First-principles data

Q: What does DFT-r2SCAN give for orthorhombic Cs$_{2}$CuNbSe$_{4}$ (Fddd, no. 70)?
A: The volume is 34.4 Å³/atom.
Measurements on it find a volume of 33.39 Å³/atom (293 K, diffraction).

Q: What does DFT-r2SCAN give for monoclinic KSb (P2$_{1}$/c, no. 14)?
A: The volume is 38.5 Å³/atom.
In the lab, KSb (P21/c) shows a volume of 37.39 Å³/atom (diffraction).